Calculated properties

Crystal; Symmetry; Case; Functional; Remark; Result; measured
BaLa2Ag3; P4/mmm; -; mBEEF; -; volume 29.8 Å³/atom; -
SrCaAu2; Amm2; -; DFT (r2SCAN); -; "electron-phonon coupling constant λ 0.329; electrons' mean free path at 300 K 10.28 nm"; -
LaZnAl3; I-4m2; on the lattice of LaZnGa3; DFT (LDA); -; computed band gap 0.00 eV; -
Li3GaI4; I4/mmm; -; DFT (r2SCAN); -; "hole mass (harmonic mean over directions) 0.255 m_e; highest zone-centre vibration of the computed cell 236.7 cm⁻¹"; -
NaAgAl2S4; I-4; under biaxial strain of -2% in the (001) plane; CHGNet 0.3.0 (machine-learned potential); -; lowest optical phonon at the zone centre (negative if imaginary) 43.54 cm⁻¹; -
In4BiP3; P-43m; -; BLYP; -; energy of formation -0.18 eV/atom; -
Ba2LaTaO6; R-3; -; DFT (PBEsol); -; static permittivity 51.3; Ba(La0.5Ta0.5)O3 (alloy): static permittivity = 37 (ceramic, microwave)
LiBiTi2O6; P4mm; -; LDA+U; doubtful: it relaxed to a cell whose proportions differ from the given one's by over 8%; "lowest optical phonon at the zone centre (negative if imaginary) 44.05 cm⁻¹; mean electronic relative permittivity 5.457; long-wavelength refractive index (mean over directions) 2.336; birefringence (extraordinary less ordinary index) -0.016"; -
Pd2GeSb; Pmc21; -; DFT (PBEsol); -; bulk modulus 116 GPa; -
NiAgCu3Al2; Cm; -; r²SCAN+rVV10; -; volume 12.7 Å³/atom; -
MgCdPbZnSe4; I-4; -; DFT (r2SCAN); -; "hole mass (harmonic mean over directions) 0.684 m_e; highest zone-centre vibration of the computed cell 265.6 cm⁻¹; energy of mixing from Mg2PbZnSe4 and Cd2PbZnSe4 in the I-42m structure 0.242 meV/atom"; -
MoV2; Fd-3m; -; mBEEF; -; volume 14.1 Å³/atom; -
LiIrTe2; P63/mmc; -; DSH; -; computed smallest direct gap 1.269 eV; -
SrCuSi; P4/nmm; -; hybrid DFT (HSE06); -; volume 21.9 Å³/atom; -
In2Ti2O7; C2/m; -3% biaxial strain in the (001) plane, other dimensions held; DFT (r2SCAN); -; computed smallest direct gap 3.845 eV; -
tetragonal AgGaS2; -; under uniaxial strain of +1.5% in the [001] direction, other dimensions fixed; N12; without LO-TO splitting; top optical phonon 348 cm-1; unstrained AgGaS2 (I-42d): highest zone-centre phonon = 368 cm⁻¹ (a transverse E mode)
Sc2Zr2CoNiZn2; I4mm; -; DFT (PBEsol); -; volume 16.6 Å³/atom; -
FrInSe2; R-3m; -; PET-MAD-S 1.6+D3(BJ) (machine-learned potential); without LO-TO splitting; top optical phonon 187 cm-1; -
CaCu2SiS4; I-42m; -; DFT (PBEsol); -; "lowest optical phonon at the zone centre (negative if imaginary) 57.26 cm⁻¹; mean electronic relative permittivity 7.069; long-wavelength refractive index (mean over directions) 2.659; birefringence (extraordinary less ordinary index) -0.103"; -
SrCdSn2O6; R3; -; PET-OMAD-S (machine-learned potential); -; bulk modulus 123 GPa; -
beta-TeO3; -; under biaxial strain of +0.8% in the (10-10) plane; DFT (r2SCAN); -; "lattice constant c 13.18 Å; density 6.244 g/cm³; mean distance to the nearest neighbour 1.920 Å; shortest distance from Te to its first shell of neighbours 1.919 Å; longest distance from Te to its first shell of neighbours 1.924 Å; strain normal to the (10-10) plane -0.425 %"; unstrained TeO3 (R-3c): a = 4.908, c = 13.061 Å (diffraction), density = 5.07 g/cm³
Pt2Se3Te; P3m1; +2% axial strain in the [1-100] direction; rVV10; -; volume 23.0 Å³/atom; -
TaW2MoP4; Pmm2; -; PET-MAD-S 1.6 (machine-learned potential); -; volume 14.8 Å³/atom; -
MoW3; Immm; -; optB88-vdW; -; "density of states within about 0.2 eV of the Fermi level 0.503 states/eV per atom; mean Fermi velocity 7.191 10⁵ m/s"; -